Computed values

Q: What does r2SCAN give for beta-magnesium pyrovanadate (-0.8% axial strain in the [100] direction)?
A: The ε(0) is 12.
As measured, unstrained Mg2V2O7 (P-1) has a static permittivity of 10.5 (polycrystal, microwave dielectric measurement).

Task: estimate the r2SCAN result for Ba2GaNbO6 in Fm-3m.
Answer: ε(0) 33